DFT results

Crystal & Space group & lab value & Method & Average volume per atom [Å^3/atom] \\
\hline
Si2BrF7 & P1 & - & rev-vdW-DF2 & 18.8 \\
caesium hexafluoronickelate(IV) (Cs$_{2}$NiF$_{6}$) & Fm$\bar{3}$m & - & GGA-PBE & 21.0 \\
As & P2/m & As (R-3m): volume 21.53 Å³/atom (diffraction) & r2SCAN meta-GGA & 26.4 \\
Zn$_{2}$ScF$_{7}$ & I4/mmm & - & r2SCAN meta-GGA & 25.1 \\
Si$_{3}$As$_{2}$P & Amm2 & - & r2SCAN meta-GGA & 25.1 \\
V$_{4}$Co$_{2}$Ni$_{3}$Si$_{3}$ & Amm2 & - & r2SCAN meta-GGA & 11.6 \\
CsRbTeS2 & Pmn21 & - & r2SCAN+rVV10 & 33.2 \\
goethite (iron(III) oxyhydroxide) & Pnma & volume 8.55 Å³/atom (298 K, diffraction) & r2SCAN+U+rVV10 & 8.6 \\